First-principles data

| compound | symmetry | case | functional | remark | result | measured |
|---|---|---|---|---|---|---|
| ZrSnS3Se | Cm | - | HSE06+D3(BJ) | - | theoretical largest gap near E$_F$ 0.733 eV; theoretical highest occupied to lowest unoccupied eigenvalue gap 0.733 eV | - |
| La$_2$WO$_6$ | #14 | substitutional chlorine impurity at the oxygen site (site 2 of 3), 8.33% Cl substitution | HISS | - | theoretical largest gap near E$_F$ 3.269 eV; theoretical highest occupied to lowest unoccupied eigenvalue gap 2.324 eV; total magnetic moment per cell 1 μB | - |
| ordered ZnSe$_{0.5}$Te$_{0.5}$ | #8 | - | Hartree-Fock | - | theoretical largest gap near E$_F$ 8.406 eV; theoretical highest occupied to lowest unoccupied eigenvalue gap 8.406 eV | ZnSe0.5Te0.5 (alloy, F-43m): band gap = 2.3 eV |
| Na$_5$WNO$_4$ | #36 | substitutional silicon impurity at the nitrogen site, 1 out of 4 | GGA-PBEsol | - | theoretical largest gap near E$_F$ 1.347 eV; theoretical highest occupied to lowest unoccupied eigenvalue gap 0.000 eV | - |
| CaPbHf$_2$O$_6$ | #44 | - | HSE | - | theoretical largest gap near E$_F$ 4.490 eV; theoretical highest occupied to lowest unoccupied eigenvalue gap 4.490 eV | - |
| stannite Cu2HgSiTe4 | I-42m | Br substituting for Te, 1 in 16 | HSE | - | theoretical largest gap near E$_F$ 0.748 eV; theoretical highest occupied to lowest unoccupied eigenvalue gap 0.000 eV | - |
| Mg2Cd3SSe4 | Imm2 | As substituting for Se (next to 1 Cd and 3 Mg), 1 in 12 | HSE | doubtful | theoretical largest gap near E$_F$ 1.008 eV | - |
| Ba2ScAuO6 | Fm-3m | S substituting for O, 1 in 24 | DFT-LDA | - | theoretical largest gap near E$_F$ 0.526 eV; theoretical highest occupied to lowest unoccupied eigenvalue gap 0.526 eV | - |
| YTiSi$_2$O$_7$ | #5 | - | optB86b-vdW+U | doubtful | theoretical largest gap near E$_F$ 2.295 eV | - |
| YTiNO$_2$ | #24 | - | vdW-DF-cx | - | theoretical largest gap near E$_F$ 1.397 eV; theoretical highest occupied to lowest unoccupied eigenvalue gap 1.397 eV | - |
| RbNbOBr$_4$ | #5 | substitutional potassium impurity at the rubidium site, 1 out of 4 | r2SCAN+rVV10 | - | theoretical largest gap near E$_F$ 2.144 eV; theoretical highest occupied to lowest unoccupied eigenvalue gap 2.144 eV | - |
| CaSi$_2$O$_5$ | #2 | substitutional antimony impurity at the silicon site (site 5 of 5), 1 out of 8 | r2SCAN+D3(BJ) | - | theoretical largest gap near E$_F$ 2.472 eV; theoretical highest occupied to lowest unoccupied eigenvalue gap 1.014 eV | - |
| Hf$_2$Zr$_2$TiSe$_{10}$ | #156 | neutral oxygen interstitial, periodic cell with 45 atoms | r2SCAN+D3(BJ) | - | theoretical largest gap near E$_F$ 0.201 eV; theoretical highest occupied to lowest unoccupied eigenvalue gap 0.201 eV | - |
| Rb$_2$MnI$_6$ | #225 | neutral iodine vacancy, periodic cell with 36 atoms | HSE | - | theoretical largest gap near E$_F$ 2.107 eV; total magnetic moment per cell 15 μB; maximum site-projected spin moment 4.341 μB | - |
| ZnInNO | #26 | neutral oxygen vacancy, periodic cell with 32 atoms | HSE | - | theoretical largest gap near E$_F$ 1.699 eV; theoretical highest occupied to lowest unoccupied eigenvalue gap 1.699 eV | - |
| post-perovskite MgGeO3 | Cmcm | P substituting for Ge, 1 in 6 | r²SCAN | - | theoretical largest gap near E$_F$ 3.227 eV; theoretical highest occupied to lowest unoccupied eigenvalue gap 0.000 eV | undoped MgGeO3 (Pbca): optical gap = 5.68 eV (polycrystal, 295 K, diffuse reflectance) |
| bromide of Millon's base (Hg$_2$NBr) | - | substitutional chlorine impurity at the bromine site (11-fold site), 1 out of 8 | HISS | - | theoretical largest gap near E$_F$ 2.898 eV; theoretical highest occupied to lowest unoccupied eigenvalue gap 2.898 eV | - |
| YSc$_3$Al$_4$N$_8$ | #8 | substitutional phosphorus impurity at the nitrogen site (site 5 of 8), 12.5% P substitution | DSH | - | theoretical largest gap near E$_F$ 2.555 eV; theoretical highest occupied to lowest unoccupied eigenvalue gap 2.555 eV | - |
| phenacite-type germanium(IV) nitride | - | substitutional tellurium impurity at the germanium site, 1 out of 12 | r²SCAN | - | theoretical largest gap near E$_F$ 1.339 eV; theoretical highest occupied to lowest unoccupied eigenvalue gap 1.339 eV | - |
| CuZnF$_5$ | #15 | - | HSE | not the ground state | theoretical largest gap near E$_F$ 3.597 eV; theoretical highest occupied to lowest unoccupied eigenvalue gap 2.155 eV; maximum site-projected spin moment 1.324 μB | - |
| Ba6Ni5O15 | R32 | Pd substituting for Ni (site 2 of 3), 1 in 5 | HSE | - | theoretical largest gap near E$_F$ 2.437 eV; theoretical highest occupied to lowest unoccupied eigenvalue gap 2.437 eV; total magnetic moment per cell 2 μB; maximum site-projected spin moment 1.700 μB | - |
| HfSn$_4$S$_3$Se$_7$ | #156 | neutral selenium vacancy (site 7 of 7), periodic cell with 45 atoms | HSE06+D3(BJ) | - | theoretical largest gap near E$_F$ 0.863 eV; theoretical highest occupied to lowest unoccupied eigenvalue gap 0.863 eV | - |
| Ba2BiTaO6 | R-3 | - | HSE | - | theoretical largest gap near E$_F$ 3.611 eV; theoretical highest occupied to lowest unoccupied eigenvalue gap 3.611 eV | Ba2BiTaO6 (R-3): band gap = 3.2 eV (film, 40 nm, optical absorption) |
| wolframite-type NiMoO4 | P2/c | Ir substituting for Mo, 1 in 4 | SCAN+rVV10 | not the ground state | theoretical largest gap near E$_F$ 0.272 eV; theoretical highest occupied to lowest unoccupied eigenvalue gap 0.272 eV | undoped NiMoO4 (P2/c): band gap = 1.7 eV (polycrystal, 295 K, optical reflectance edge) |